Computed values

| compound | space group | case | method | remark | highest optical phonon frequency at Γ [cm^-1] | expt. |
|---|---|---|---|---|---|---|
| orthorhombic CSe | Pnma, #62 | - | HSE06+D3 | without LO-TO splitting | 1102 | - |
| ScInN2 | R-3m | at 15 GPa | DFT (r2SCAN) | without LO-TO splitting | 650 | - |
| O | Cmcm | at 3 GPa | r2SCAN+D3(BJ) | without LO-TO splitting | 1617 | - |
| tetragonal Cs2CaI4 (cesium calcium iodide) | I4/mmm, #139 | +1.6% equibiaxial strain in (001), other strain components zero | DFT (PBEsol) | without LO-TO splitting | 173 | - |
| rhombohedral ordered Mg0.5Zn0.5S0.75Te0.25 | R3m, #160 | +1.5% (0001) biaxial strain | SevenNet-l3i5 (machine-learned potential) | without LO-TO splitting | 349 | - |
| rhombohedral Ga2Al2BP5 | R3m, #160 | +1.5% (10-10) biaxial strain | DFT (PBEsol) | without LO-TO splitting | 687 | - |
| orthorhombic Sc3GeTe2 | Immm, #71 | - | PET-OMAD-S (machine-learned potential) | without LO-TO splitting | 252 | - |
| hexagonal KYS2 (potassium yttrium sulfide) | P63/mmc, #194 | - | DFT (PBEsol) | without LO-TO splitting | 311 | - |
| white tin (Sn) | - | - | GFN1-xTB (tight binding) | without LO-TO splitting | 208 | highest zone-centre phonon 125.1 cm⁻¹ (beta-Sn, body-centred tetragonal, 300 K, Raman scattering) |
| tetragonal Ga2Se2Te | I41md, #109 | -4.5% equibiaxial strain in (110), other strain components zero | DFT (r2SCAN) | without LO-TO splitting | 298 | - |
| stannite Ag2CdSnSe4 | - | - | DFT (r2SCAN) | without LO-TO splitting | 227 | - |
| Hg4MgS5 | R3m | - | DFT (r2SCAN) | without LO-TO splitting | 356 | - |
| rhombohedral F | R-3m, #166 | under 3 GPa pressure | BLYP+D3 | without LO-TO splitting | 907 | - |
| monoclinic K2CoF2Br2 | C2/m, #12 | +2% (001) biaxial strain | CHGNet 0.3.0 (machine-learned potential) | without LO-TO splitting | 363 | - |
| trigonal Sn6S5Se | P-3m1, #164 | constrained to the Pb6S5Se lattice | MACE-MPA-0 (machine-learned potential) | without LO-TO splitting | 225 | - |
| hexagonal NaCdP (sodium cadmium phosphide) | P63/mmc, #194 | - | DFT (LDA) | without LO-TO splitting | 299 | - |
| Rb2PdF3Cl | Amm2 | on the lattice of K2PdF3Cl | DFT (r2SCAN) | without LO-TO splitting | 527 | - |
| tetragonal MgAg2GeSe4 | I-42m, #121 | - | DFT (r2SCAN) | without LO-TO splitting | 287 | - |
| zinc blende GaSb | F-43m, #216 | - | vdW-DF-C09 | without LO-TO splitting | 226 | highest zone-centre phonon 226 cm⁻¹ (by Raman scattering, on a bulk sample) |
| tetragonal Al3N2P | I-4m2, #119 | - | DFT (LDA) | without LO-TO splitting | 665 | - |
| monoclinic ordered In0.25Al0.5Ga0.25As0.5Sb0.5 | Pm, #6 | - | DFT (r2SCAN) | without LO-TO splitting | 354 | - |
| orthorhombic Zn2PtO4 (zinc platinum oxide) | Cmmm, #65 | - | DFT (r2SCAN) | without LO-TO splitting | 589 | - |
| tetragonal Rb3AuI2 (rubidium gold iodide) | I4/mmm, #139 | - | r2SCAN+D3(BJ) | without LO-TO splitting | 91 | - |
| rhombohedral RbBiOTe | R3m, #160 | - | DFT (PBEsol) | without LO-TO splitting | 261 | - |
| tetragonal Na3Hg2In3Te8 (sodium mercury indium telluride) | P-4, #81 | - | hybrid DFT (HSE06) | without LO-TO splitting | 178 | - |
| tetragonal Rb2PdF5 (rubidium palladium fluoride) | P4/mmm, #123 | +1.2% (100) biaxial strain | SevenNet-l3i5 (machine-learned potential) | without LO-TO splitting | 492 | - |
| orthorhombic GaAl2N3 (gallium aluminum nitride) | Imm2, #44 | -1% (001) biaxial strain | DFT (r2SCAN) | without LO-TO splitting | 744 | - |
| tetragonal KZn2AlS4 (potassium zinc aluminum sulfide) | I-42m, #121 | - | PET-MAD-S 1.6+D3(BJ) (machine-learned potential) | without LO-TO splitting | 463 | - |
| SrZrSi2O7 | C2 | +2% biaxial strain in the (001) plane, other dimensions held | DFT (r2SCAN) | without LO-TO splitting | 946 | - |
| Sc3ZnGa2 | P4/mmm | - | hybrid DFT (HSE06) | without LO-TO splitting | 231 | - |
| monoclinic SrTiF5 (strontium titanium fluoride) | C2/c, #15 | under 6 GPa pressure | DFT (PBEsol) | without LO-TO splitting | 591 | - |
| orthorhombic SiTe | Cmc21, #36 | -3% (010) biaxial strain | HSE06+D3(BJ) | without LO-TO splitting | 565 | - |